DFT results

## In5AlP4Sb2 in P3m1
SevenNet-l3i5 (machine-learned potential) results
remark: without LO-TO splitting
ω_max(Γ): 408 cm-1

## ordered In0.5Ga0.5As0.25Sb0.25P0.5 in Pm, no. 6, under an applied pressure of 1 GPa
r2SCAN meta-GGA results
remark: without LO-TO splitting
ω_max(Γ): 362 cm-1

## K4Na2AsSb in P-6m2
DFT (PBEsol) results
remark: without LO-TO splitting
ω_max(Γ): 170 cm-1

## InP in I4/m, no. 87, under an applied pressure of 1 GPa
DFT (PBEsol) results
remark: without LO-TO splitting
ω_max(Γ): 361 cm-1
observed: InP (zincblende, F-43m) at ambient pressure: highest zone-centre phonon 308.2 cm⁻¹ (4.2 K, quoted from earlier work)

## Nb2Mn in I4/mmm
PET-OMat-S (machine-learned potential) results
remark: without LO-TO splitting
ω_max(Γ): 241 cm-1

## TiNb5 in Cmmm
DFT (PBEsol) results
remark: without LO-TO splitting
ω_max(Γ): 222 cm-1

## LiTiTe2 in P-3m1, no. 164, at the lattice parameters of LiScTe2
r2SCAN meta-GGA results
remark: without LO-TO splitting
ω_max(Γ): 259 cm-1

## Ta3W in P4/mmm
r2SCAN meta-GGA results
remark: without LO-TO splitting
ω_max(Γ): 187 cm-1

## In2Ga3Al2P7 in R3m, no. 160
DFT (PBEsol) results
remark: without LO-TO splitting
ω_max(Γ): 451 cm-1

## Hf3ZrCN3 in Pmmm, no. 47
PET-OMAD-S (machine-learned potential) results
remark: without LO-TO splitting
ω_max(Γ): 614 cm-1

## LaSeO3Cl in P21/m
r2SCAN meta-GGA results
remark: without LO-TO splitting
ω_max(Γ): 856 cm-1

## Cd2AgZn in P4mm, no. 99
DFT (PBEsol) results
remark: without LO-TO splitting
ω_max(Γ): 152 cm-1